According to DFT-HSE06, NiCuZr4 [I422, #97] has an electronic density of states near the Fermi level (within about 0.2 eV) of 0.700 states/eV per atom, an elastic tensor component C11 of 140.8 GPa, an elastic tensor component C12 of 136.8 GPa, an elastic tensor component C13 of 92.83 GPa, an elastic tensor component C33 of 135.5 GPa and an elastic tensor component C44 of 14.80 GPa. At the DFT-PBEsol level, OsKCsO4 [I-4, #82] shows a mass per unit volume of 4.016 g/cm3, a nearest-neighbor distance averaged over all atoms of 2.089 angstrom, a length of lattice vector a of 6.532 angstrom, a c lattice constant of 8.261 angstrom and an avg. NN distance at the K site (4 neighbors) of 2.649 angstrom. According to WC, Pb3Al2La2Ge [P3m1, #156] has an electronic density of states near the Fermi level (within about 0.2 eV) of 0.540 states/eV per atom. At the DFT-r2SCAN level, Cu2NiRh3 [P4mm, #99] shows a ΔHf of 0.06 eV per atom. According to MACE-MPA-0+D3(BJ) (machine-learned potential), 1T-hafnium diselenide (+1.5% [0001] uniaxial strain) has an average volume per atom of 24.3 Å³/atom. At the mBJ level, H6InGaN2F6 [Cm] (-2% biaxial strain in the (001) plane) shows a computed band gap of 7.85 eV. According to LAK, MgNaSb [P4/nmm, #129] (-1% [110] uniaxial strain) has an electron band mass of 0.40 m_e. According to DFT-HSE06, In3GaAl4SbAs7 [Pm] (+3.6% biaxial strain in the (100) plane) has a computed band gap of 0.62 eV. According to MACE-MPA-0 (machine-learned potential), PdCoSi2 [Pmc21, #26] has an average volume per atom of 13.1 Å³/atom. According to DFT-r2SCAN, SnNb2Ti [P42/mmc, #131] has a ΔHf of -0.25 eV per atom. At the PBEsol+DMFT level, Ru5Co2Fe [Cmmm, #65] (using the FeCo2Ni5 cell parameters) shows a computed band gap of 0.00 eV. According to r2SCANh, arsenic trisulfide [P21/m, #11] (remark: doubtful) has an E_onset (α = 10 μm⁻¹) of 1.594 eV, an index of refraction at 589 nm of 4.815 and an extinction coefficient at 589 nm of 2.333. Measurements on As2S3 (amorphous) find a refractive index of 2.38 (at 12000 nm). According to rigid-ion Morse (force field), cubic strontium titanate [Pm-3m, #221] (+1.2% isotropic strain within the (111) plane) has an average volume per atom of 12.3 Å³/atom. Measurements on unstrained SrTiO3 (Pm-3m) find a volume of 11.91 Å³/atom (diffraction). According to GW (G0W0@r2SCAN), GaIn3Se4 [R3m, #160] (+2% isotropic strain within the (0001) plane) has a computed band gap of 0.96 eV. At the HSE06+D3 level, InGeTe3 [R-3, #148] (-3% isotropic strain within the (0001) plane) shows a computed band gap of 0.95 eV. According to r2SCAN+D3(BJ), C6H6AlIO2 [P-1, #2] (external pressure of 1 GPa) (remark: doubtful) has an electron band mass of 3.46 m_e.